Within r²SCAN+U, La2CoTiO6 in P21/c is found to have an average volume per atom of 12.4 Å³/atom.
Nd₃BeCrS₇ in P6₃ was studied in DFT (r2SCAN), where its average volume per atom equals 21.4 Å³/atom.
Y₄ScZn in P4/mmm was studied in DFT (r2SCAN), where its average volume per atom equals 28.5 Å³/atom.
Within r²SCAN+U, angelellite (Fe₄O₃(AsO₄)₂) in P-1 is found to have an average volume per atom of 11.2 Å³/atom. In experiments on it, the volume is 11.08 Å³/atom (diffraction).
V₂Mn₃Ga in Cmmm was studied in DFT (r2SCAN), where its average volume per atom equals 13.7 Å³/atom.
Within DFT (r2SCAN), Sc₂Au in P-62m is found to have an average volume per atom of 21.6 Å³/atom.
LaAuSn in F-43m was studied in DFT (r2SCAN), where its average volume per atom equals 28.2 Å³/atom.
Rb₈O₃Cl₂ in C2/m was studied in r²SCAN+rVV10, where its average volume per atom equals 33.5 Å³/atom.
SrCa2B18 in P4/mmm was studied in DFT (r2SCAN), where its average volume per atom equals 10.2 Å³/atom.
Within DFT (r2SCAN), Rb₃Mg₂SnF₉ in P-3m1 is found to have an average volume per atom of 15.4 Å³/atom.
Within DFT (r2SCAN), CaMgGa4 in Immm is found to have an average volume per atom of 19.9 Å³/atom.
C₈H₆ClNO₂ in P2₁2₁2₁ was studied in r²SCAN+rVV10, where its average volume per atom equals 9.9 Å³/atom.